BaMgSiO4 (space group P63)
functional: r2SCAN
net magnetic moment μ: 0.0 μB/atom

K3AuCl2 (space group I4/mmm, #139)
functional: r²SCAN+rVV10
density: 3.33 g/cc
decomposition energy ΔEd (compound minus competing phases): 56 meV atom⁻¹
cohesive energy: 3.09 eV atom⁻¹

LaThTeBr5 (space group Pm, #6)
functional: HSE06
calculated direct gap Eg^dir: 2.88 eV

Rb2CrBr4 (space group P4/mmm, #123)
functional: r²SCAN+rVV10
density: 3.51 g/cc
decomposition energy ΔEd (compound minus competing phases): 36 meV atom⁻¹
cohesive energy: 3.17 eV atom⁻¹

Mg3Sn2P4Te (space group P1, #1)
functional: r2SCAN
volume: 27 Å³/atom

Sr3Fe2O5Cl2 (space group I4/mmm, #139)
functional: PBE
largest site-resolved magnetic moment: 3.29 μ_B
Js: 0.00 T
magnetic energy difference ΔE = E_other − EFM (lowest-energy other order): -295 meV per magnetic atom
experimental value: ordered moment = 4.4 μB (for Fe, neutron powder diffraction at low temperature)

FeO(OH) (space group I212121)
functional: r²SCAN+U
E_form: -1.3 eV atom⁻¹
experimental value: FeO(OH) (goethite (α), Pnma): formation enthalpy = -559.3 kJ/mol, or -1.449 eV/atom (298 K)

LiV2F6 (space group P4_2nm, #102)
functional: PBE+U
largest site-resolved magnetic moment: 2.20 μ_B
Js: 0.55 T
magnetic energy difference ΔE = E_other − EFM (lowest-energy other order): 4 meV per magnetic atom